Measurements on MnSb2O6 (P321) find a volume of 11.75 Å³/atom (diffraction). hybrid DFT (HSE06) predicts that tetragonal MnSb₂O₆ [#136] has a V/N of 11.6 Å^3/atom.